DFT results

[DFT (LDA)] ordered Zr₀.₅Ti₀.₅Si₂ in Pmmn: electronic density of states near the Fermi level (within about 0.4 eV) = 0.263 states/eV per atom
[DFT (r2SCAN)] Cr₅B₃ in I4/mcm: electronic density of states near the Fermi level (within about 0.4 eV) = 0.724 states/eV per atom
[rev-vdW-DF2] nickel tungstate (NiWO₄) in Cmmm, spins alternating (010) planes: electronic density of states near the Fermi level (within about 0.4 eV) = 0.314 states/eV per atom, maximum local spin moment = 1.192 μ_B, relative energy E_rel (FM-initialized state taken as zero) = 0.08 meV per Ni atom; vs measured: NiWO4 (P2/c): ordered moment 2.25 μB (for Ni, by neutron diffraction, on a single crystal)
[DFT (LDA)] Al₂InGa₃N₃As₃ in P31m, on the lattice of Al2InGa3N3P3: electronic density of states near the Fermi level (within about 0.4 eV) = 0.160 states/eV per atom
[DFT (PBE)] Mn₃Co₃S₈ in R3̄m, +2.4% biaxial strain in the (0001) plane, other dimensions held: electronic density of states near the Fermi level (within about 0.4 eV) = 0.583 states/eV per atom, degree of spin polarisation around EF = 29.35 %, maximum local spin moment = 3.110 μ_B, average in-plane stress (tensile positive) = 3.638 GPa
[revPBE] Y3In2BN6 in P4mm (remark: doubtful): electronic density of states near the Fermi level (within about 0.4 eV) = 0.168 states/eV per atom
[DFT (r2SCAN)] Mo₄Cr₄CN₇ in P3m1, -2% biaxial strain in the (0001) plane (remark: doubtful): electronic density of states near the Fermi level (within about 0.4 eV) = 0.514 states/eV per atom
[AM05] ordered Ta₀.₅Nb₀.₅N in P3m1, -1% uniaxial strain along [11-20]: electronic density of states near the Fermi level (within about 0.4 eV) = 0.188 states/eV per atom